DFT results

ZrIrSn (space group P6̄2c); B3LYP; lattice parameter a 7.403 Å; lattice constant c 7.486 Å; vs lab value: a = 7.321, c = 7.322 Å (single crystal, single-crystal X-ray diffraction)
CsCl-type ScPd; r2SCAN; ΔE_f -0.9 eV atom⁻¹; vs lab value: formation enthalpy -179 kJ/mol
clinopyroxene LiCrGe₂O₆ (space group P2₁/c); optB86b-vdW; bulk modulus K 107 GPa
rocksalt strontium oxide (space group Fm3̄m), r²SCAN-relaxed geometry; TASK; calculated E_g (direct) 5.00 eV; vs lab value: smallest direct gap 5.79 eV (at X, at an unstated temperature, by optical measurements, on a single crystal)
Ca3WO6 (space group P21/c); optB86b-vdW; ΔE_f -3.0 eV atom⁻¹; vs lab value: formation enthalpy -2930.5 kJ/mol (298 K)
alpha-bismuth niobate; r2SCAN (remark: of the electrons alone, at long wavelengths); birefringence 0.0811
fluorite-type strontium fluoride; BLYP (remark: of the electrons alone, at long wavelengths); refraction index 1.48; birefringence 0.000; vs lab value: refractive index 1.459 (at 300 nm)
KTaO3 (space group Pm-3m); r2SCAN; lattice parameter a 3.990 Å; vs lab value: a = 3.984 Å (X-ray powder diffraction)